First-principles data

NbIrCuAl [F$\bar{4}$3m]
functional: r2SCAN shifted to the HSE06 gap
long-wavelength limit of the optical refractive index n$_{∞}$: 4.92
optical permittivity ε$_{opt}$: 24.2
refractive index at 589 nm: 6.01
threshold energy for direct absorption of 1 per micrometer: 1.57 eV
computed absorption onset relative to the band gap: 1.04 eV
threshold energy for direct absorption of 10 per micrometer: 1.58 eV

C$_{5}$H$_{4}$CuN$_{3}$O [Pnma]
functional: r2SCAN+rVV10 shifted to the HSE06 gap
long-wavelength limit of the optical refractive index n$_{∞}$: 2.01
optical permittivity ε$_{opt}$: 4.04
refractive index at 589 nm: 2.44
long-wavelength refractive-index anisotropy: 0.456
birefringence at 589 nm: 0.931
threshold energy for direct absorption of 1 per micrometer: 2.22 eV

ScCmGe2O7 [C2]
functional: r2SCAN shifted to the HSE06 gap
long-wavelength limit of the optical refractive index n$_{∞}$: 1.84
optical permittivity ε$_{opt}$: 3.38
refractive index at 589 nm: 1.86
long-wavelength refractive-index anisotropy: 0.051
birefringence at 589 nm: 0.054
Abbe value: 49

C$_{16}$H$_{23}$N$_{3}$O$_{5}$ [P1]
functional: r2SCAN+rVV10 shifted to the HSE06 gap
long-wavelength limit of the optical refractive index n$_{∞}$: 1.73
optical permittivity ε$_{opt}$: 2.99
refractive index at 589 nm: 1.79
long-wavelength refractive-index anisotropy: 0.355
birefringence at 589 nm: 0.459
Abbe value: 14

Tl$_{2}$Ca$_{4}$O$_{6}$(CO$_{3}$) [Imm2]
functional: r2SCAN shifted to the HSE06 gap
long-wavelength limit of the optical refractive index n$_{∞}$: 1.99
optical permittivity ε$_{opt}$: 3.98
refractive index at 589 nm: 2.06
long-wavelength refractive-index anisotropy: 0.031
birefringence at 589 nm: 0.031
threshold energy for direct absorption of 1 per micrometer: 3.83 eV

NaCa$_{4}$(BO$_{3}$)$_{3}$ [Ama2]
functional: r2SCAN shifted to the HSE06 gap
long-wavelength limit of the optical refractive index n$_{∞}$: 1.70
optical permittivity ε$_{opt}$: 2.88
refractive index at 589 nm: 1.71
long-wavelength refractive-index anisotropy: 0.039
birefringence at 589 nm: 0.041
Abbe value: 61

FrF$_{5}$ [C2/c]
functional: r2SCAN shifted to the HSE06 gap
long-wavelength limit of the optical refractive index n$_{∞}$: 1.95
optical permittivity ε$_{opt}$: 3.81
refractive index at 589 nm: 2.41
long-wavelength refractive-index anisotropy: 1.138
birefringence at 589 nm: 2.037
threshold energy for direct absorption of 1 per micrometer: 2.46 eV

C9H11FN6O2 [P-1]
functional: r2SCAN+rVV10 shifted to the HSE06 gap
long-wavelength limit of the optical refractive index n$_{∞}$: 1.75
optical permittivity ε$_{opt}$: 3.06
refractive index at 589 nm: 1.79
long-wavelength refractive-index anisotropy: 0.489
birefringence at 589 nm: 0.551
Abbe value: 22

KFe(CO3)2 [R-3]
functional: r2SCAN+U shifted to the HSE06 gap
long-wavelength limit of the optical refractive index n$_{∞}$: 1.74
optical permittivity ε$_{opt}$: 3.01
refractive index at 589 nm: 1.78
long-wavelength refractive-index anisotropy: 0.232
birefringence at 589 nm: 0.261
Abbe value: 18

Ba$_{7}$Hf(BO$_{3}$)$_{6}$ [R$\bar{3}$]
functional: r2SCAN shifted to the HSE06 gap
long-wavelength limit of the optical refractive index n$_{∞}$: 1.74
optical permittivity ε$_{opt}$: 3.04
refractive index at 589 nm: 1.76
long-wavelength refractive-index anisotropy: 0.003
birefringence at 589 nm: 0.004
Abbe value: 56

C$_{10}$H$_{8}$ClN [Pca2$_{1}$]
functional: r2SCAN+rVV10 shifted to the HSE06 gap
long-wavelength limit of the optical refractive index n$_{∞}$: 1.87
optical permittivity ε$_{opt}$: 3.49
refractive index at 589 nm: 1.94
long-wavelength refractive-index anisotropy: 0.138
birefringence at 589 nm: 0.153
Abbe value: 15

Li$_{2}$LaTcN$_{4}$ [Pmn2$_{1}$]
functional: r2SCAN shifted to the HSE06 gap
long-wavelength limit of the optical refractive index n$_{∞}$: 2.67
optical permittivity ε$_{opt}$: 7.14
refractive index at 589 nm: 2.92
long-wavelength refractive-index anisotropy: 0.155
birefringence at 589 nm: 0.224
Abbe value: 7.6

Rb2W2O3(O2)4·3H2O [P-1]
functional: r2SCAN shifted to the HSE06 gap
long-wavelength limit of the optical refractive index n$_{∞}$: 1.73
optical permittivity ε$_{opt}$: 2.98
refractive index at 589 nm: 1.75
long-wavelength refractive-index anisotropy: 0.053
birefringence at 589 nm: 0.057
Abbe value: 40

In$_{4}$B$_{6}$O$_{15}$ [R3]
functional: r2SCAN shifted to the HSE06 gap
long-wavelength limit of the optical refractive index n$_{∞}$: 1.62
optical permittivity ε$_{opt}$: 2.62
refractive index at 589 nm: 1.64
long-wavelength refractive-index anisotropy: 0.024
birefringence at 589 nm: 0.025
Abbe value: 57

In$_{2}$Ta$_{3}$Cl$_{9}$ [C2/m]
functional: r2SCAN+rVV10 shifted to the HSE06 gap
long-wavelength limit of the optical refractive index n$_{∞}$: 2.50
optical permittivity ε$_{opt}$: 6.25
refractive index at 589 nm: 2.87
long-wavelength refractive-index anisotropy: 0.016
birefringence at 589 nm: 0.653
threshold energy for direct absorption of 1 per micrometer: 1.82 eV

C$_{20}$H$_{22}$CuO$_{4}$ [P$\bar{1}$]
functional: r2SCAN+rVV10 shifted to the HSE06 gap
long-wavelength limit of the optical refractive index n$_{∞}$: 1.82
optical permittivity ε$_{opt}$: 3.31
refractive index at 589 nm: 1.89
long-wavelength refractive-index anisotropy: 0.527
birefringence at 589 nm: 0.626
Abbe value: 15

NaPu2Br6 [R3]
functional: r2SCAN+rVV10 shifted to the HSE06 gap
long-wavelength limit of the optical refractive index n$_{∞}$: 2.17
optical permittivity ε$_{opt}$: 4.72
refractive index at 589 nm: 1.87
long-wavelength refractive-index anisotropy: 0.688
birefringence at 589 nm: 0.353
threshold energy for direct absorption of 1 per micrometer: 0.93 eV

CaNb2O6 [P-31m]
functional: r2SCAN shifted to the HSE06 gap
long-wavelength limit of the optical refractive index n$_{∞}$: 2.08
optical permittivity ε$_{opt}$: 4.33
refractive index at 589 nm: 2.14
long-wavelength refractive-index anisotropy: 0.175
birefringence at 589 nm: 0.193
Abbe value: 28
experiment: CaNb2O6 (Pbcn): refractive index = 2.1 (along b, immersion in S-Se melts)

MgZnTi2O6 [R3]
functional: r2SCAN shifted to the HSE06 gap
long-wavelength limit of the optical refractive index n$_{∞}$: 2.12
optical permittivity ε$_{opt}$: 4.51
refractive index at 589 nm: 2.18
long-wavelength refractive-index anisotropy: 0.156
birefringence at 589 nm: 0.173
Abbe value: 28

PrTbH$_{2}$Cl$_{4}$ [P$\bar{6}$m2]
functional: r2SCAN+rVV10 shifted to the HSE06 gap
long-wavelength limit of the optical refractive index n$_{∞}$: 1.96
optical permittivity ε$_{opt}$: 3.84
refractive index at 589 nm: 2.00
long-wavelength refractive-index anisotropy: 0.138
birefringence at 589 nm: 0.156
Abbe value: 31

C10H16Cl2N2O4 [P21/c]
functional: r2SCAN+rVV10 shifted to the HSE06 gap
long-wavelength limit of the optical refractive index n$_{∞}$: 1.75
optical permittivity ε$_{opt}$: 3.07
refractive index at 589 nm: 1.84
long-wavelength refractive-index anisotropy: 0.318
birefringence at 589 nm: 0.448
threshold energy for direct absorption of 1 per micrometer: 3.31 eV

CaH2At2 [C2/m]
functional: r2SCAN shifted to the HSE06 gap + spin-orbit coupling
long-wavelength limit of the optical refractive index n$_{∞}$: 1.95
optical permittivity ε$_{opt}$: 3.82
refractive index at 589 nm: 2.04
long-wavelength refractive-index anisotropy: 0.079
birefringence at 589 nm: 0.103
Abbe value: 14

LaTaN3 [C2/m]
functional: r2SCAN shifted to the HSE06 gap
long-wavelength limit of the optical refractive index n$_{∞}$: 2.71
optical permittivity ε$_{opt}$: 7.36
refractive index at 589 nm: 3.04
long-wavelength refractive-index anisotropy: 0.170
birefringence at 589 nm: 0.476
threshold energy for direct absorption of 1 per micrometer: 2.03 eV

Cs$_{3}$Er(PO$_{4}$)$_{2}$ [P$\bar{3}$m1]
functional: r2SCAN shifted to the HSE06 gap
long-wavelength limit of the optical refractive index n$_{∞}$: 1.68
optical permittivity ε$_{opt}$: 2.82
refractive index at 589 nm: 1.69
long-wavelength refractive-index anisotropy: 0.026
birefringence at 589 nm: 0.028
Abbe value: 64

Ca$_{2}$ZnSi$_{2}$O$_{7}$ [P$\bar{4}$2$_{1}$m]
functional: r2SCAN shifted to the HSE06 gap
long-wavelength limit of the optical refractive index n$_{∞}$: 1.66
optical permittivity ε$_{opt}$: 2.77
refractive index at 589 nm: 1.68
long-wavelength refractive-index anisotropy: 0.007
birefringence at 589 nm: 0.007
Abbe value: 64
experiment: refractive index = 1.669 (at 589 nm, in the basal plane)

KMnF$_{6}$ [P$\bar{1}$]
functional: r2SCAN+U shifted to the HSE06 gap
long-wavelength limit of the optical refractive index n$_{∞}$: 1.93
optical permittivity ε$_{opt}$: 3.74
refractive index at 589 nm: 2.70
long-wavelength refractive-index anisotropy: 0.274
birefringence at 589 nm: 0.890
threshold energy for direct absorption of 1 per micrometer: 1.94 eV

C$_{9}$H$_{6}$O$_{7}$Sr [P$\bar{1}$]
functional: r2SCAN+rVV10 shifted to the HSE06 gap
long-wavelength limit of the optical refractive index n$_{∞}$: 1.75
optical permittivity ε$_{opt}$: 3.06
refractive index at 589 nm: 1.79
long-wavelength refractive-index anisotropy: 0.302
birefringence at 589 nm: 0.351
Abbe value: 23

Li$_{3}$MnTi$_{2}$S$_{6}$ [C2/m]
functional: r2SCAN shifted to the HSE06 gap
long-wavelength limit of the optical refractive index n$_{∞}$: 2.96
optical permittivity ε$_{opt}$: 8.79
refractive index at 589 nm: 2.72
long-wavelength refractive-index anisotropy: 0.630
birefringence at 589 nm: 1.645
threshold energy for direct absorption of 1 per micrometer: 1.37 eV

TbPaMoO6 [P42nm]
functional: r2SCAN shifted to the HSE06 gap
long-wavelength limit of the optical refractive index n$_{∞}$: 2.24
optical permittivity ε$_{opt}$: 5.02
refractive index at 589 nm: 2.40
long-wavelength refractive-index anisotropy: 0.163
birefringence at 589 nm: 0.027
threshold energy for direct absorption of 1 per micrometer: 1.83 eV

C$_{8}$H$_{8}$Br$_{2}$N$_{2}$O$_{3}$ [Cc]
functional: r2SCAN+rVV10 shifted to the HSE06 gap
long-wavelength limit of the optical refractive index n$_{∞}$: 1.73
optical permittivity ε$_{opt}$: 2.99
refractive index at 589 nm: 1.75
long-wavelength refractive-index anisotropy: 0.092
birefringence at 589 nm: 0.102
Abbe value: 38

C$_{10}$H$_{14}$O$_{2}$ [P2$_{1}$/c]
functional: r2SCAN+rVV10 shifted to the HSE06 gap
long-wavelength limit of the optical refractive index n$_{∞}$: 1.70
optical permittivity ε$_{opt}$: 2.89
refractive index at 589 nm: 1.74
long-wavelength refractive-index anisotropy: 0.166
birefringence at 589 nm: 0.193
Abbe value: 25

CaAg2F8 [C2/c]
functional: r2SCAN shifted to the HSE06 gap
long-wavelength limit of the optical refractive index n$_{∞}$: 1.67
optical permittivity ε$_{opt}$: 2.78
refractive index at 589 nm: 1.72
long-wavelength refractive-index anisotropy: 0.378
birefringence at 589 nm: 0.435
Abbe value: 16